DFT results

compound  space group  system  functional  volume per atom [Å³ per atom]  experimental value
WNbTa2C2  P3m1, #156  -  rSCAN  13.5  -
MoSrF6  I4/m, #87  uniaxial [110] strain of -1%  PBEsol  20.3  -
Ti3Ag  P63/mmc  -  HSE06  17.0  Ti3Ag (P4/mmm): volume 17.31 Å³/atom (diffraction)
ZrSrO2S  P4mm, #99  -  r²SCAN  18.5  -
Zr4AuIn3  P4/mmm  -  optB88-vdW  21.4  -
AuBa2  C2/m, #12  -  PBEsol  39.1  -
Al4Se3Po2  C2/m, #12  -  HSE06  23.4  -
SnSe2  Fd-3m  -  HSE06  27.1  SnSe2 (P-3m1): volume 25.73 Å³/atom (diffraction)
La2CaO4  Fd-3m, #227  -  PBEsol  18.2  -
SrZnO2  R-3m  at 3 GPa  PBEsol  17.6  SrZnO2 (Pnma) at ambient pressure: volume 13.90 Å³/atom (diffraction)
Si3C  C2/m, #12  biaxially strained by +0.75% in the (001) plane  r²SCAN  15.1  -
SnPbSc2O6  R3, #146  biaxially strained by +1% in the (0001) plane  r²SCAN  13.2  -